Simulation summary

- ReSSe, two-dimensional (2D) nanosheet: LDA density of states within about 0.2 eV of the Fermi level 0.510 states/eV per atom
- zinc metagermanate ilmenite: GLLB-SC computed smallest direct gap 4.576 eV
- tetragonal IrScSi3 (I4mm): RPBE density of states within about 0.2 eV of the Fermi level 0.310 states/eV per atom
- In2Ga2N3As (P3m1), at 1 GPa: r2SCAN+D3(BJ) lattice constant a 3.210 Å, lattice constant c 14.21 Å, density 6.363 g/cm³, mean distance to the nearest neighbour 2.072 Å, shortest distance from N to its first shell of neighbours 1.938 Å, longest distance from N to its first shell of neighbours 2.164 Å
- ordered Ge0.5Sn0.5SSe, two-dimensional (2D) nanosheet: PBEsol ionization energy 6.03 eV
- wurtzite BeTe (P63mc), -0.75% biaxial strain in the (0001) plane: vdW-DF-cx volume 22.2 Å³/atom
- half-Heusler BiNiY, biaxial ε_∥ = +3%, (001) plane: r2SCAN+rVV10 (remark: without LO-TO splitting) highest zone-center phonon frequency 181 cm-1
- cubic ordered Si0.625Ge0.375 (P-43m), +2.4% (111) biaxial strain, out-of-plane dimension fixed: GLLB-SC hole mass (harmonic mean over directions) 0.169 m_e
- trigonal TaWSe3Te (P3m1), +2.4% (0001) biaxial strain, out-of-plane dimension fixed: rev-vdW-DF2 density of states within about 0.2 eV of the Fermi level 0.477 states/eV per atom, energy relative to the unstrained cell 14.81 meV/atom, mean in-plane stress, positive in tension 4.275 GPa
- trigonal ordered MoSe0.5Te1.5 (P3m1), uniaxial strain ε = +1% along [11-20]: LDA computed band gap 0.46 eV
- half-Heusler yttrium platinum antimonide, biaxial ε_∥ = -1%, (001) plane: HSE06 computed smallest direct gap 1.081 eV; vs experimental value: unstrained YPtSb (F-43m): band gap 0.16 eV (high-temperature resistivity)
- rhombohedral FeLa2NaO6 (R-3), biaxial ε_∥ = -1%, (11-20) plane: SevenNet-0 (machine-learned potential) volume 12.8 Å³/atom
- tetragonal ordered In0.5Al0.5P (P-4m2), uniaxial strain ε = -1% along [110]: MS2 computed smallest direct gap 2.158 eV; vs experimental value: In0.5Al0.5P (alloy, F-43m): smallest direct gap 2.69 eV (film, 5 K)
- monoclinic NiCoGeSi (P21): WC volume 11.6 Å³/atom
- tetragonal Mg2RbAsS (I-4m2): PET-MAD-S 1.6 (machine-learned potential) elastic constant C11 48.10 GPa, elastic constant C12 31.71 GPa, elastic constant C13 16.17 GPa, elastic constant C33 75.22 GPa, elastic constant C44 -10.26 GPa
- Ga4SeS3 (P3m1): PBE+D3 mean electron effective mass 0.18 m_e
- Al2SeS (Pmn21): SevenNet-0 (machine-learned potential) formation energy -0.70 eV/atom
- GaAlO3 (R3c), +1.6% uniaxial strain along [0001]: PBE0@PBE computed smallest direct gap 6.369 eV; vs experimental value: GaAlO3 (alloy, R-3c): band gap 6.45 eV (film, XPS energy-loss onset)
- monoclinic WCuSe4 (P2/m): rev-vdW-DF2 density 7.412 g/cm³, mean distance to the nearest neighbour 2.472 Å, lattice constant a 5.485 Å, lattice constant b 3.440 Å, lattice constant c 6.690 Å, β of the conventional cell 91.68 °
- orthorhombic ordered Hf0.5Ti0.5O2 (P21212), applied [100]–[010] shear of +3%: LDA energy relative to the unstrained cell 3.483 meV/atom, shear stress 3.444 GPa
- Sr2TiMoTe6 (P-3m1): PBE volume 31.1 Å³/atom
- orthorhombic ordered Ba0.5Sr0.5TiO3 (Imm2), biaxial ε_∥ = -1.5%, (001) plane: PBEsol volume 12.0 Å³/atom
- WZ indium phosphide, uniaxial strain ε = +2% along [0001]: PET-MAD-S 1.6 (machine-learned potential) energy relative to the unstrained cell 3.612 meV/atom, uniaxial stress, positive in tension 2.261 GPa
- tetragonal AlFeBi2O6 (P4/mmm): PBEsol density 9.225 g/cm³, mean distance to the nearest neighbour 2.036 Å, lattice constant a 3.760 Å, lattice constant c 7.597 Å, mean distance from the Fe site to its 6 nearest neighbours 1.892 Å
- tetragonal Ag2PrSi2 (I4/mmm): PBEsol density of states within about 0.2 eV of the Fermi level 2.741 states/eV per atom, spin polarisation near the Fermi level 90.10 %, largest spin moment on one atom 2.076 μB
- Sc3BSn (Pm-3m): PBE volume 20.2 Å³/atom; vs experimental value: volume 19.10 Å³/atom (diffraction)
- rhombohedral InZnScO4 (R3m): MACE-MPA-0 (machine-learned potential) formation energy -2.33 eV/atom
- cubic OsLiBa2O6 (Fm-3m), biaxial ε_∥ = +1.5%, (111) plane: PBE density of states within about 0.2 eV of the Fermi level 0.491 states/eV per atom, spin polarisation near the Fermi level 39.54 %, largest spin moment on one atom 0.369 μB, energy relative to the unstrained cell 3.031 meV/atom, mean in-plane stress, positive in tension 2.551 GPa
- tetragonal NbZrPb2O6 (P4/mmm): PBEsol density 8.416 g/cm³, mean distance to the nearest neighbour 2.191 Å, lattice constant a 5.785 Å, lattice constant c 4.094 Å, mean distance from the Nb site to its 6 nearest neighbours 2.013 Å
- monoclinic PbSi5C2Ge4 (Cm): PBE volume 19.2 Å³/atom
- monoclinic Y2Rb2S3O (Pm): MS2 (remark: doubtful) hole mass (harmonic mean over directions) 0.733 m_e
- trigonal ordered Sn0.25Ge0.25Si0.5O2 (P3), biaxial ε_∥ = +2.4%, (0001) plane: rigid-ion Morse (force field) volume 20.6 Å³/atom